[LDA] Cr4SnS8(0 0 1) surface (F-43m), 10.0 Å film (remark: doubtful: it includes the strain energy of another functional's geometry): surface energy per unit area = 0.45 J m⁻²
[r2SCAN+rVV10+SOC] ZrAuZn2(1 1 0) surface (F-43m), 11.4 Å film: electronic density of states near the Fermi level (within about 0.2 eV) = 0.330 states/eV per atom
[HSE06] Sc3Rh2(0001) surface (P-3m1), 5.5 Å film: electronic density of states near the Fermi level (within about 0.2 eV) = 0.471 states/eV per atom
[r2SCAN+SOC] YCu4 (I4/mmm): electronic density of states near the Fermi level (within about 0.4 eV) = 0.427 states/eV per atom
[MACE-MPA-0 (machine-learned potential)] Mg3Y3PdCuGa (P-6): polycrystalline shear modulus in the Voigt-Reuss-Hill approximation = 26.23 GPa, modulus of elasticity (Hill average) = 68.78 GPa, C11 = 91.69 GPa, C12 = 35.40 GPa, C13 = 54.91 GPa, C33 = 72.05 GPa
[HSE06] ordered In0.5Ga0.375Al0.125Se (P-42m): electronic density of states near the Fermi level (within about 0.4 eV) = 0.100 states/eV per atom
[r2SCAN] ordered Mg0.25Zn0.75Te (Amm2), Au-on-Zn substitution (Au_Zn) (site 2 of 2), 1 in 12: theoretical width of the largest electronic gap close to EF = 1.484 eV, theoretical energy gap between occupied and unoccupied states = 0.000 eV [observed: undoped Mg0.25Zn0.75Te (alloy, F-43m): band gap 2.4 eV (UV-vis-NIR transmittance)]
[r2SCAN] Y4AgSeS2 (P2/m): lattice parameter a = 6.958 Å, b lattice parameter = 3.964 Å, lattice constant c = 7.050 Å
[r2SCAN+D3(BJ)] Hf5C4N(1 0 0) surface (C2/m), 9.4 Å film: E_vac − EF = 4.11 eV
[PBEsol] MgCu2SiS4(1 0 0) surface (I-42m), 13.4 Å film: surface energy per unit area = 1.04 J m⁻²
[r2SCAN+rVV10] Ba3RuFe2O9 (P-3m1): electronic density of states near the Fermi level (within about 0.4 eV) = 0.194 states/eV per atom, near-EF spin polarization = 34.41 %, maximum spin magnetic moment on a single atom = 3.659 μ_B
[HISS] Rb2NaMnH6 (P-3m1): net magnetization = 0.20 Bohr magnetons per atom
[MACE-MPA-0 (machine-learned potential)] MnPt3Sb8 (R-3) (remark: not the ground state): enthalpy of formation = -0.35 eV per atom
[HSE06] NiAu2In, (100) film, about 8 Å thick ({110} on the underlying tetragonal axes), with Sn for the outermost In: theoretical E_gap = 0.00 eV
[LDA] CrAl(0 0 1) surface (P4/nmm), 11.6 Å film: electronic density of states near the Fermi level (within about 0.2 eV) = 0.509 states/eV per atom
[PET-OMAD-S (machine-learned potential)] Mg2HfGa5 (P-1), neutral vacancy on the Hf sublattice (V_Hf), 32-atom cell, from the pure elements: defect formation enthalpy ΔHf = 1.82 eV
[PBEsol] TaAu, (101) film, about 12 Å thick ({111} on the underlying cubic axes), with Nb for the outermost Ta: E_vac − EF = 4.61 eV
[HSE06+D3] ordered W0.5Mo0.5SeTe (Cm), sheet, 1 layer: theoretical E_gap = 1.64 eV
[PBEsol] Sr3Ti2SnO9 (P-3m1), neutral O vacancy (next to 2 Ti), 30-atom cell, from the pure elements (remark: doubtful): defect formation enthalpy ΔHf = 5.77 eV
[SG4] Co3Ga2Ge2(1 0 0) surface (Immm), 9.7 Å film: E_vac − EF = 4.63 eV
[MACE-MPA-0 (machine-learned potential)] Ti6CBi2(1 0 1) surface (I4/mmm), 4.8 Å film: surface energy per unit area = 1.06 J m⁻²
[r2SCAN] BaZn(1 1 0) surface (Pm-3m), 22.6 Å film: average nearest-neighbour interatomic distance = 3.441 Å, film thickness t from the outermost nuclear positions = 20.36 Å, separation of the closest pair of atoms = 3.347 Å
[PBEsol] Sc2AsO (R-3m): electronic density of states near the Fermi level (within about 0.4 eV) = 0.396 states/eV per atom, polycrystalline shear modulus in the Voigt-Reuss-Hill approximation = 66.56 GPa, modulus of elasticity (Hill average) = 169.2 GPa, C11 = 184.5 GPa, C12 = 84.30 GPa, C13 = 90.40 GPa
[PET-OMat-S+D3(BJ) (machine-learned potential)] Cd4Hg3Te7 (C2), S-on-Te substitution (S_Te) (site 5 of 7), 1 in 14: substitution energy E_sub = -0.51 eV
[optB86b-vdW] Bi2SSe2 (R3m), sheet, 2 layers: theoretical min. direct gap = 0.613 eV
[rVV10] TiNbMo (P3m1), (11-20) surface, 11.2 Å film: electronic density of states near the Fermi level (within about 0.2 eV) = 1.221 states/eV per atom
[PBEsol] Ag3SiTe4 (Pmn21), (110) surface, 11.3 Å film: surface energy per unit area = 0.19 J m⁻²
[optB88-vdW] Mg2YPt9 (P4/mmm), Cd-on-Mg substitution (Cd_Mg), 1 in 4: electronic density of states near the Fermi level (within about 0.4 eV) = 0.787 states/eV per atom
[HSE06] CsTiTeSe (Cc): cell volume per atom = 40.3 Å³/atom
[PBEsol] IrRh2Pt (R-3m) (remark: without LO-TO splitting): highest Γ-point phonon frequency = 234 cm-1
[HSE06] Hf5BN4 (I4/m), O-on-N substitution (O_N), 1 in 12 (remark: doubtful: it includes the strain energy of another functional's geometry): substitution energy E_sub = -1.14 eV
[PET-OMAD-S (machine-learned potential)] Ti3RhPt2 (P4/mmm): lowest zone-centre optic mode frequency (negative when imaginary) = 61.43 cm-1